DFT results

formula & space group & system & method & remark & result & expt. \\
\hline
rhombohedral In2N5Sc2Y & #160 & +2.25% uniaxial strain along [0001] & PET-OMAD-S (machine-learned potential) & - & ΔE vs. the undeformed cell 5.629 meV/atom; uniaxial stress (tension positive) 6.543 GPa & - \\
trigonal AuCuNi2Sn4 & #164 & - & HSE12s & - & calculated bandgap energy 0.0 eV & - \\
rhombohedral CHfSiW & #160 & at 20 GPa & PBEsol & doubtful: the average over energy may be far from the value at the Fermi level itself, and can even change the other way & mean density of states in a window of roughly ±0.2 eV centred on E_F 0.420 states/eV per atom & - \\
orthorhombic AgMnSe4Ti & #74 & - & MACE-MPA-0 (machine-learned potential) & - & Hill-averaged shear modulus G_H 13.29 GPa; Hill Young's modulus E_H 36.94 GPa; Poisson's ratio (Hill) 0.390; longitudinal sound speed in the polycrystalline material 3.685 km/s; aggregate shear-wave velocity V_S 1.563 km/s; elastic-constant Debye temperature T_D 185.1 K & - \\
orthorhombic I5KNa4 & #71 & - & PBEsol & - & aggregate shear-wave velocity V_S 1.502 km/s; elastic-constant Debye temperature T_D 152.4 K & - \\
tetragonal Ba2PbRuS6 & #123 & - & HSE06 & - & mean density of states in a window of roughly ±0.2 eV centred on E_F 0.173 states/eV per atom; spin polarisation near the Fermi level -49.02 %; maximum site-projected spin moment 2.173 Bohr magnetons & - \\
rhombohedral GdKTe2 & #166 & +1.5% uniaxial strain along [1-100] & ωB97X & - & total magnetic moment per atom 1.8 Bohr magnetons per atom & - \\
Hg2MgSeTe2 & P3m1 & on the lattice of Hg2CdSeTe2 & PET-MAD-S 1.6 (machine-learned potential) & - & incompressibility 37 GPa & - \\
trigonal N3Sc2Sn & #164 & - & r2SCAN & - & volume per atom 12 Å^3/atom & - \\
rhombohedral In6MoO12 & #148 & - & r²SCAN+D3(BJ) & - & static dielectric constant 66 & - \\
cubic NiRu & #221 & on the lattice of NiCu & PET-OMat-S (machine-learned potential) & - & second-order elastic constant C11 375.9 GPa; second-order elastic constant C12 394.9 GPa; second-order elastic constant C44 248.7 GPa & - \\
Sr4Te3S & Pm-3m & - & r2SCAN & - & volume per atom 35 Å^3/atom & - \\
orthorhombic As2K2Sn & #72 & - & PBEsol+D3 & - & hole effective mass (harmonic mean over directions) 1.299 m_0 & - \\
C6H4N2O4 & P21/c & - & rVV10 & - & lattice parameter a 5.462 angstrom; b-axis lattice constant 5.426 angstrom; lattice parameter c 11.85 angstrom; calculated density 1.747 g/cc; average nearest-neighbor distance 1.185 angstrom; conventional-cell β 114.5 degrees & a = 5.684 Å (single crystal, single-crystal diffraction, on the paper's own axes) \\
fluorite-type O2Pb & - & - & r2SCAN & - & lattice parameter a 5.330 angstrom; calculated density 10.49 g/cc; average nearest-neighbor distance 2.308 angstrom; shortest center-to-vertex distance in the O coordination polyhedron 2.308 angstrom; longest O–neighbour distance in the first coordination sphere 2.308 angstrom & a = 5.349 Å (fluorite); O2Pb (plattnerite (tetragonal, C4), P42/mnm): density = 9.643 g/cm³ \\
rhombohedral AsGa4In3P6 & #160 & - & HSE06 & - & calculated minimum direct band gap 1.563 eV & - \\